We ran GGA-PBEsol on BaZnTe2O7 (space group Ama2) (at 7.5 GPa) (remark: without LO-TO splitting) and found that its top optical phonon is 793 cm-1.

We ran r²SCAN on AlB2-type HfB2 (space group P6/mmm) (-3% uniaxial strain along [11-20]) and found that its mean transverse strain is 0.475 %.

We ran HSE on ZrTi2AgN (space group P4/mmm) (+2% uniaxial strain along [110], other dimensions held) and found that its density of states within about 0.2 eV of the Fermi level is 0.456 states/eV per atom, its energy relative to the unstrained cell is 5.632 meV/atom and its uniaxial stress, positive in tension is 5.967 GPa.

When Ag2CuSn (space group P4/mmm) is calculated with DFT-LDA, the volume is 16.2 Å³/atom.

We ran r²SCAN on ordered Sn0.75Ge0.25Se (space group Cm) and found that its volume is 33.0 Å³/atom.

When BaCF (space group C2/m) is calculated with HSE (remark: doubtful: it includes the strain energy of another functional's geometry), the energy of formation is -2.03 eV/atom.

When SnGe4C (space group I-4m2) (at 3 GPa) is calculated with PET-OMat-S (machine-learned potential), the volume is 20.4 Å³/atom.

When NaLiSe (space group R-3m) is calculated with SCAN0, the volume is 20.2 Å³/atom.

When NiCo2SiGe (space group P-6m2) (at 12 GPa) is calculated with DFT-LDA, the volume is 11.1 Å³/atom.

When Cs2H2FBr3 (space group Fmm2) is calculated with DFT-LDA, the volume is 28.4 Å³/atom.

We ran r2SCAN+rVV10 on Ba2InO3F (space group P4/nmm) (+2% biaxial strain in the (001) plane) and found that its calculated band gap is 2.75 eV. In experiments on unstrained Ba2InO3F (P4/nmm), the band gap is 4.28 eV (powder, diffuse reflectance).

We ran HSE on In3As2 (space group R-3m) and found that its lowest optical phonon at the zone centre (negative if imaginary) is 53.20 cm⁻¹.

When K2In2PbSn (space group P4mm) is calculated with HSE (remark: doubtful), the density of states within about 0.4 eV of the Fermi level is 0.203 states/eV per atom.

When InGaAlAs3 (space group Imm2) is calculated with r²SCAN (remark: without LO-TO splitting), the top optical phonon is 365 cm-1.

When TiRhP (space group F-43m) is calculated with vdW-DF (remark: without LO-TO splitting), the top optical phonon is 267 cm-1.

We ran PBEsol+D3(BJ) on Sr2ZnNAs (space group P21/m) and found that its hole mass (harmonic mean over directions) is 0.177 m_e.

When Zr3Pt2RuZn3 (space group P-62m) is calculated with r²SCAN, the energy of formation is -0.73 eV/atom.

We ran HSE on Ag3SbO4 (space group P-43n) (+1% uniaxial strain along [110]) (remark: without LO-TO splitting) and found that its top optical phonon is 714 cm-1.

When LiYRhSb (space group F-43m) is calculated with optB88-vdW, the energy of formation is -0.84 eV/atom.

We ran r2SCAN+rVV10+SOC on ordered Mg0.5Cd0.5PtIn (space group P-4m2) and found that its volume is 21.1 Å³/atom.

When Ag3In2 (space group P-3m1) is calculated with MACE-MPA-0 (machine-learned potential), the elastic constant C44 is 13.98 GPa, the Poisson's ratio (Hill average) is 0.394, the longitudinal speed of sound in a polycrystal is 2.991 km/s, the transverse speed of sound in a polycrystal is 1.250 km/s and the elastic Debye temperature is 150.0 K.

When Hg2ZnSeTe2 (space group Imm2) (at 4.5 GPa) is calculated with HSE, the calculated smallest direct gap is 0.590 eV.

We ran r²SCAN on ordered Si1.5Ge1.5N4 (space group R-3m) (on the lattice of Zr3Si3N8) and found that its calculated band gap is 1.29 eV.

When Mg2AsN3 (space group Cmc21) is calculated with PET-MAD-S 1.6 (machine-learned potential), the shear modulus (Hill average) is 77.42 GPa, the Young's modulus (Hill average) is 195.0 GPa, the Poisson's ratio (Hill average) is 0.259, the longitudinal speed of sound in a polycrystal is 7.895 km/s, the transverse speed of sound in a polycrystal is 4.502 km/s and the elastic Debye temperature is 650.8 K.

When ordered In0.5Ga0.5As0.75P0.25 (space group C2) is calculated with HSE, the mean distance from P to its 4 nearest neighbours is 2.476 Å and the mean distance from As to its 4 nearest neighbours is 2.548 Å.

When Sc2CoAg (space group P4/mmm) is calculated with HSE, the calculated band gap is 0.00 eV.

We ran r²SCAN on ZrHfPt (space group P4/nmm) (on the lattice of ZrTiPt) (remark: without LO-TO splitting) and found that its top optical phonon is 254 cm-1.

When InMoO4F (space group C2/m) (at 3 GPa) is calculated with r²SCAN, the longest distance from Mo to its first shell of neighbours is 1.760 Å and the change in volume is -12.84 %.

We ran MS0 on Ti3Co2IrAl6 (space group Cmmm) and found that its density of states within about 0.4 eV of the Fermi level is 0.581 states/eV per atom and its energy of mixing from TiCoAl2 and TiIrAl2 in the P4/mmm structure is -5.144 meV/atom.

We ran rVV10 on Zr2TiS3H3I3 (space group Cm) and found that its volume is 19.4 Å³/atom.

When ordered Cd0.25Hg0.25Zn0.5S (space group R3m) (-4.5% uniaxial strain along [11-20]) is calculated with DFT-LDA, the volume is 21.1 Å³/atom.

When BaCaBiTaO6 (space group R3) is calculated with MACE-MPA-0+D3(BJ) (machine-learned potential), the energy of formation is -2.76 eV/atom.